DFT results

1. Ni10HfCa in P6/mmm, no. 191: DFT-PBEsol average DOS within approximately ±0.4 eV of the Fermi level 1.107 states/eV per atom, spin polarization around the Fermi energy -22.89 %, largest single-site spin moment (m_max) 0.301 μ_B
2. CrBe12 in I4/mmm, no. 139: WC total magnetic moment per atom 0.1 μ_B/atom; vs measured: saturation moment per atom 0.023 μB (Mn12Th type)
3. Ba2SnTiO6 in Fm-3m, -2% biaxial strain in the (001) plane: rigid-ion Morse (force field) (remark: without LO-TO splitting) ω_max(Γ) 833 cm^-1
4. Ta2O5 in Pbam: DFT-PBE (remark: doubtful: it includes the strain energy of another functional's geometry) formation energy per atom -2.8 eV per atom; vs measured: Ta2O5 (phase not stated): formation enthalpy -2090 kJ/mol (298 K)
5. Tl3AsSe3 in R3m, no. 160, under biaxial strain of +2% in the (10-10) plane: DFT (LDA) hole effective mass (harmonic mean over directions) 0.427 m₀, ΔE vs. the undeformed cell 1.921 meV per atom, average in-plane stress (σ_xx + σ_yy)/2 (tensile > 0) 0.693 GPa
6. 3R-MoSSe in R3m, no. 160: revTPSS computed energy band gap 0.7 eV; vs measured: MoSSe (Janus 1H monolayer, P3m1): optical gap 1.75 eV (monolayer, 77 K, photoluminescence)
7. SnHfS2Se2 in P3m1, no. 156, under biaxial strain of -3% in the (0001) plane: GW (G0W0 from PBE) computed direct gap E_g,dir 1.654 eV
8. ordered Sn0.25Si0.75O2 in P2/m, no. 10, uniaxially strained by +0.75% along [001]: vdW-DF electron band mass 0.48 m₀
9. K6SbPTe8 in Amm2, no. 38: DFT (r2SCAN) formation energy per atom -0.8 eV per atom
10. SnZrBa2O6 in P4/mmm, no. 123, 8 GPa: DFT (r2SCAN) computed direct gap E_g,dir 4.848 eV; vs measured: BaZr0.5Sn0.5O3 (alloy, Pm-3m) at ambient pressure: band gap 4.2 eV (UV-vis diffuse reflectance at room temperature)
11. ZnCd2S2Se in I-4m2, no. 119, under biaxial strain of +0.5% in the (001) plane: DFT-PBEsol computed energy band gap 1.0 eV
12. BaSrZr2O6 in Amm2: DFT-PBE lattice constant a 8.406 Å, cell length b 5.946 Å, cell parameter along the c axis 5.957 Å, density ρ 5.615 g/cc, mean nearest-neighbour distance 2.238 Å, minimum first-shell distance around O 2.075 Å
13. CoKO2 in I-4, no. 82, under biaxial strain of +1.5% in the (001) plane: DFT-PBE largest single-site spin moment (m_max) 2.168 μ_B, ΔE vs. the undeformed cell 1.513 meV per atom, average in-plane stress (σ_xx + σ_yy)/2 (tensile > 0) 1.194 GPa
14. Ga2Pd2Sm in I4/mmm, no. 139, under biaxial strain of -2% in the (110) plane: SevenNet-l3i5 (machine-learned potential) (remark: doubtful: it relaxed to a cell whose proportions differ from the given one's by over 8%) mean atomic volume 19 Å³/atom; vs measured: unstrained Ga2Pd2Sm (I4/mmm): volume 18.52 Å³/atom (298 K, diffraction)
15. Sn6Cu5Au in C2/m, no. 12: DFT-PBE lattice constant a 12.65 Å, cell length b 4.217 Å, cell parameter along the c axis 9.038 Å, density ρ 8.451 g/cc, mean nearest-neighbour distance 2.634 Å, lattice parameter β (conventional cell) 90.40 °
16. Zr3Si3N8 in R3, on the lattice of Zr3Ge3N8: HSE06@PBE computed direct gap E_g,dir 3.144 eV